When WSSe (P3m1) is measured, the optical gap is 1.84 eV (film, 1 layer, photoluminescence band centre). When 2H-WSSe is calculated with PBE+D3(BJ), the computed band gap is 0.8 eV.

We ran LDA on Li₂VNbO₆ (R3̄, rhombohedral) and found that its computed band gap is 1.4 eV.

Measurements on Cu3Sn (Cmcm) find a volume of 14.28 Å³/atom (293 K, diffraction). We ran GGA-PBEsol on gamma-Cu3Sn (Fm-3m) and found that its volume is 14 Å³ per atom.

When BaCaZr₂O₆ (Fm3̄m, cubic) is calculated with GGA-PBEsol, the mean electron mass is 0.49 electron masses.